Calculated properties

* SnSi6C3 (Cm), +3.6% shear strain between [100] and [010]: DFT-PBEsol DOS within ~0.2 eV of EF 0.219 states/eV per atom, E_strain 2.678 meV atom⁻¹, shear stress τ 1.801 GPa
* Tl6NbAsSe8 (P-43m), -3% (001) biaxial strain: GLLB-SC electron band mass 0.40 m0
* WReS4, sheet, uniaxial strain of +1% parallel to the shortest primitive vector: DFT (LDA) workfunction 4.53 eV
* AlAs: B3PW91 computed Eg (direct) 3.289 eV; vs observed: smallest direct gap = 3.13 eV (Γ point)
* open-framework Si (Si24): DFT-PBE cell volume per atom 22.0 A^3/atom; vs observed: Si (Fd-3m): volume = 20.02 Å³/atom (diffraction)
* CaSn2CdO4 (Pm): DFT (LDA) cell volume per atom 17.4 A^3/atom
* Cu2O (Pn-3m), ε_[111] = +2%, uniaxial: rigid-ion Morse (force field) cell volume per atom 13.0 A^3/atom; vs observed: unstrained Cu2O (Pn-3m): volume = 12.96 Å³/atom (diffraction)
* TiGeO4 (P-42_1m), -1.5% (001) biaxial strain: PBE0 computed Eg (direct) 3.954 eV
* VMo3N4 (P-3m1): MACE-MPA-0 (machine-learned potential) cell volume per atom 9.7 A^3/atom
* CuPtNiGa (F-43m): DFT-r2SCAN DOS within ~0.2 eV of EF 0.522 states/eV per atom, average band velocity magnitude at EF 5.471 10⁵ m/s
* Na4SnO3 (Cc), -0.8% (100) biaxial strain: DFT-PBEsol electron band mass 1.39 m0
* CsAlO2 (Fd-3m): MACE-MPA-0 (machine-learned potential) formation energy per atom -2.65 eV per atom